First-principles data

Q: What does r2SCAN give for AgCu2Sn (F-43m)?
A: The average volume per atom is 15.9 Å³ per atom.

Task: estimate the PBE+D3(BJ) result for TiSn3Se8 (P-3m1) (uniaxial [1-100] strain of +1%).
Answer: average transverse strain -0.324 %

Q: What does PBEsol give for ordered In0.75Al0.25P (R3m) (-2% biaxial strain parallel to (0001)) (remark: doubtful)?
A: The mean electronic dielectric constant ε∞ is 10.26 and the n∞ (orientational average) is 3.204.

Task: estimate the PBE0@PBE result for a sheet of BiSbSe2Te.
Answer: calculated band gap 1.92 eV

Task: estimate the PBE0@PBE result for cubic barium zirconate (Pm-3m) (-1.2% biaxial strain parallel to (110)).
Answer: calculated band gap 5.64 eV
Measurements on unstrained BaZrO3 (cubic perovskite, Pm-3m) find a band gap of 4.74 eV (UV-visible transmittance).

Task: estimate the B3LYP result for zinc-blende gallium phosphide (F-43m).
Answer: calculated band gap 2.80 eV
As measured, it has a band gap of 2.26 eV (zinc blende, indirect).

Q: What does PBE+SOC give for PbMoO3 (Pm-3m) (at p = 20 GPa)?
A: The electronic DOS in a window of about ±0.2 eV centered on the Fermi energy is 0.400 states/eV per atom.

Task: estimate the SevenNet-0 (machine-learned potential) result for La2ScTiO6 (P4/mmm) (at 1.5 GPa).
Answer: average volume per atom 12.8 Å³ per atom

Task: estimate the vdW-DF result for cuprite-type silver(I) oxide.
Answer: average volume per atom 20.0 Å³ per atom
In the lab, it shows a volume of 17.98 Å³/atom (diffraction).

Q: What does LDA give for Si2CO6 (C2) (-1.5% biaxial strain in (001), no Poisson relaxation)?
A: The average nearest-neighbor distance ⟨dNN⟩ is 1.476 Å, the shortest O–X distance (X in the first shell) is 1.373 Å and the longest center-to-vertex distance in the O coordination polyhedron is 1.606 Å.

Task: estimate the PBEsol result for Fe2Rh3In (P-3m1) (-1% biaxial strain in the (11-20) plane).
Answer: electronic DOS in a window of about ±0.2 eV centered on the Fermi energy 1.011 states/eV per atom, DOS spin polarization near EF -79.39 %, largest on-site spin moment 3.136 μ_B, energy relative to the unstrained structure 2.894 meV per atom and direction-averaged in-plane stress σip (positive for tension) -3.344 GPa

Task: estimate the PBEsol result for In2SbF (P4/nmm).
Answer: average volume per atom 23.8 Å³ per atom